DFT results

tantalum pentoxide (Ta₂O₅) (C2/m), relaxed from C2 by PBEsol => E_f -2.77 eV/atom [lab value: Ta2O5 (β, orthorhombic): formation enthalpy = -2047.3 kJ/mol]
HfZr3O8 (I-42m) by PBEsol => V/N 11.0 Å³ per atom
cubic barium metaplumbate (Pm3̄m) by LDA => V/N 15.6 Å³ per atom [lab value: BaPbO3 (C2/m): volume = 15.47 Å³/atom (diffraction)]
Ga4 S2 Se1 Te1 (P3m1), +1% uniaxial strain parallel to [11̄00] by optB88-vdW => calculated band-gap energy 0.00 eV
Fe3Co3Pt2 (Pmmm) by PBEsol => V/N 12.1 Å³ per atom
Se3 Sn1 Ta1 Te1 (P3m1) by rVV10 => V/N 26.4 Å³ per atom
shandite-type Co₃InSnS₂, (112̄0) in-plane biaxial strain of +1.5% by HSE06 => calculated smallest valence-to-conduction band gap at the same k-point 1.083 eV
N3 Nb2 (P3̄m1) by PBEsol => lowest q = 0 optical phonon frequency ν_opt (minus sign if imaginary) 149.7 cm^-1
Al1 B1 In1 N3 (P3m1) by PET-OMAD-S (machine-learned potential) (remark: doubtful: the cell is unstable against strain in DFT) => C11 170.3 GPa, C12 232.1 GPa, C13 109.0 GPa, C33 512.6 GPa, C44 73.38 GPa
MnFeNi6 (P4/mmm) by MACE-MPA-0 (machine-learned potential) => C44 129.6 GPa, isotropic Poisson ratio (VRH) 0.284, speed of sound (longitudinal, polycrystalline) 6.228 km/s, S-wave velocity of the polycrystalline material 3.419 km/s, Debye temperature from elastic constants 505.6 K
BiSbS3 (C2/m) by LDA => V/N 23.0 Å³ per atom
Fe6 Ni1 Pt1 (P4/mmm), -1% uniaxial strain parallel to [100] by PBEsol => lattice parameter c 6.278 Å, mass density 10.37 g/cm³, mean NN distance 2.466 Å, minimum first-shell coordination distance d_min of Pt 2.545 Å, maximum distance from Pt to its first-shell neighbors 3.139 Å, average Poisson strain 0.429 %
Ni1 Ru1 (P2/m) by AM05 => average DOS within approximately ±0.2 eV of the Fermi level 1.408 states/eV per atom
Mn2 N2 Ni3 Pd3 (P4mm) by PBE => V/N 12.7 Å³ per atom
Sb (Pm-3m) by SCAN (remark: doubtful) => average DOS within approximately ±0.2 eV of the Fermi level 0.469 states/eV per atom
SrCaZr2O6 (Imm2), at 20 GPa by PBE0@PBE => calculated band-gap energy 6.54 eV